Computed values

beta-SnB4O7 by DFT (PBEsol) -> shear modulus 120 GPa, Young's modulus 279 GPa
tetragonal silver indium tin selenide (AgInSnSe4) (I-4, No. 82) by DFT (r2SCAN) -> density 5.44 g/cm³, energy above competing phases 1 meV/atom, cohesive energy 3.15 eV/atom
orthorhombic intermetallic Ti5Co2Zn4 (Pbam, No. 55) by DFT (r2SCAN) (remark: the magnetic order is undecided) -> magnetic moment 0.00 μB per atom
monoclinic Al(SO4)(OH) (C2/c, No. 15) by DD-r2SCANH -> excess of the least direct gap over the band gap by DD-r2SCANH 0.12 eV
orthorhombic yttrium copper silicide (YCu4Si2) (Cmmm, No. 65) by DFT (r2SCAN) -> formation energy -0.42 eV per atom
cubic calcium tantalum oxide (Ca4Ta6O19) (I23, No. 197), neutral O vacancy, under oxygen-rich conditions by DFT (r2SCAN) -> formation energy 5.29 eV
tetragonal tantalum iron boride (TaFe2B2) (I4/mmm, No. 139) by DFT (r2SCAN) (remark: the magnetic order is undecided) -> magnetic moment 0.86 μB per atom
orthorhombic lanthanum tin selenide (La2SnSe5) (Pbam, No. 55), (221)-oriented surface by r2SCAN+rVV10 -> surface energy 0.65 J/m²
cubic As5Se8 (F-43m, No. 216) by r2SCAN+rVV10 -> formation energy -0.04 eV per atom
orthorhombic NiSO4(111) surface (Cmcm, No. 63) by r2SCAN+U+rVV10 -> surface energy 0.91 J/m²
triclinic cesium uranium molybdenum oxide (Cs4U3Mo3O20) (P1, No. 1) by hybrid DFT (HSE06) -> volume 19.7 Å³ per atom; vs expt.: volume = 18.76 Å³/atom (diffraction)
tetragonal cadmium beryllium selenide (Cd4BeSe5) (I-4, No. 82), (132)-oriented surface by r2SCAN+rVV10 -> surface energy 0.50 J/m²